DFT results

In the lab, unstrained BaHgO2 (P6322) shows a volume of 20.59 Å³/atom (diffraction). Calculations on rhombohedral BaHgO2 (R-3m, rhombohedral) (uniaxial strain ε = +1.6% along [1-100]) with GGA-PBE yield an atomic volume of 25.2 Å^3/atom. With SevenNet-0 (machine-learned potential), we obtain for trigonal EuSnNAs (P3m1, trigonal) an atomic volume of 23.4 Å^3/atom. Calculations on Sn4GeC3 (P-43m) with GGA-PBEsol yield an atomic volume of 18.7 Å^3/atom. Calculations on monoclinic In3GaN4 (Cc, monoclinic) with GFN1-xTB (tight binding) yield an atomic volume of 16.1 Å^3/atom. Calculations on trigonal TaNbC (P3m1, trigonal) (ordering with P3m1 symmetry, 50% of pairs unlike) with MACE-MPA-0 (machine-learned potential) yield an atomic volume of 13.9 Å^3/atom. With PET-OMAD-S (machine-learned potential), we obtain for trigonal Te2MoO9 (P-3m1, trigonal) (6 GPa) an atomic volume of 13.9 Å^3/atom. With r2SCAN+SOC, we obtain for HfZrO4 (I41/a) an atomic volume of 11.2 Å^3/atom. With r²SCAN, we obtain for monoclinic Nb4As3P (C2, monoclinic) (-0.8% equibiaxial strain in (010)) an atomic volume of 17.0 Å^3/atom. Calculations on Ba2SrCaTi4O12 (I4/mmm) (-1% biaxial strain in the (110) plane) with rigid-ion Morse (force field) yield an atomic volume of 12.1 Å^3/atom. With optB86b-vdW, we obtain for orthorhombic PdNiZn2 (Pmmm, orthorhombic) an atomic volume of 13.0 Å^3/atom. With PET-OMat-S+D3(BJ) (machine-learned potential), we obtain for trigonal HfSiC2 (P3m1, trigonal) an atomic volume of 13.0 Å^3/atom. With PET-OMAD-S+D3(BJ) (machine-learned potential), we obtain for monoclinic SnWO5 (Pm, monoclinic) an atomic volume of 13.3 Å^3/atom. With Stillinger-Weber (force field), we obtain for rhombohedral Cd2Hg3S3Se2 (R3m, rhombohedral) an atomic volume of 26.2 Å^3/atom. Calculations on Pb2ZrTiO6 (P4mm) (-1% biaxial strain in the (100) plane) with PET-MAD-S 1.6+D3(BJ) (machine-learned potential) yield an atomic volume of 13.4 Å^3/atom. Calculations on monoclinic In3Cu5O4 (Cm, monoclinic) (-3% equibiaxial strain in (010)) with SevenNet-0 (machine-learned potential) yield an atomic volume of 15.9 Å^3/atom. Experimentally, ZnIn2Se4 (I-4) has a volume of 26.60 Å³/atom (diffraction). Calculations on tetragonal ZnIn2Se4 (I-4, tetragonal) with GGA-PBE yield an atomic volume of 28.6 Å^3/atom. Measurements on BAs (F-43m) find a volume of 13.63 Å³/atom (diffraction). Calculations on cubic BAs (F-43m, cubic) with GGA-PBEsol yield an atomic volume of 13.6 Å^3/atom. Calculations on Au4Ag5Sn3 (P3m1) (-2.4% biaxial strain in the (0001) plane) with GGA-PBEsol yield an atomic volume of 18.2 Å^3/atom. With GGA-PBEsol, we obtain for tetragonal NaTi2CAs (P4mm, tetragonal) (uniaxial strain ε = -2.4% along [100]) an atomic volume of 18.9 Å^3/atom. As measured, unstrained AgAl (R-3m) has a volume of 17.18 Å³/atom (diffraction). With SevenNet-0 (machine-learned potential), we obtain for hexagonal AgAl (P-6m2, hexagonal) (-1% equibiaxial strain in (0001)) an atomic volume of 16.8 Å^3/atom. With rev-vdW-DF2, we obtain for monoclinic Sn3CdO4 (Cm, monoclinic) an atomic volume of 16.5 Å^3/atom. Calculations on tetragonal SiGe3 (P-4m2, tetragonal) (+2.4% equibiaxial strain in (001)) with DFT-LDA yield an atomic volume of 21.8 Å^3/atom. As measured, unstrained SiO2 (P3221) has a volume of 12.56 Å³/atom (298 K, diffraction). With GGA-PBE, we obtain for monoclinic SiO2 (C2, monoclinic) (-1% equibiaxial strain in (001)) an atomic volume of 17.3 Å^3/atom. With PBE+D3(BJ), we obtain for rhombohedral BiSbTe3 (R3m, rhombohedral) (-2.25% equibiaxial strain in (0001)) an atomic volume of 31.9 Å^3/atom. Calculations on HfTi3O8 (C2/m) (+3% biaxial strain in the (100) plane) with GGA-PBEsol yield an atomic volume of 11.1 Å^3/atom. In experiments on ScF3 (Pm-3m), the volume is 16.15 Å³/atom (300 K, diffraction). Calculations on cubic ScF3 with r²SCAN yield an atomic volume of 16.5 Å^3/atom. In experiments on KCrS2 (R-3m), the volume is 19.99 Å³/atom (diffraction). With MACE-MPA-0 (machine-learned potential), we obtain for O3-KCrS2 an atomic volume of 20.5 Å^3/atom. With GGA-PBEsol, we obtain for trigonal Pb2CGe (P3m1, trigonal) an atomic volume of 24.4 Å^3/atom. With GGA-PBEsol, we obtain for monoclinic MgZnSe2 (Cm, monoclinic) an atomic volume of 24.2 Å^3/atom. With PET-OMat-S (machine-learned potential), we obtain for trigonal Mg2ZnO3 (P-3m1, trigonal) an atomic volume of 9.8 Å^3/atom. Calculations on rhombohedral MnGeSe3 (R3, rhombohedral) with GGA-PBE (remark: not the ground state) yield an atomic volume of 21.7 Å^3/atom. When unstrained LiCl (Fm-3m) is measured, the volume is 17.00 Å³/atom (diffraction). With GGA-PBEsol, we obtain for rock-salt LiCl (Fm-3m) (-1.6% uniaxial strain along [001]) an atomic volume of 16.1 Å^3/atom.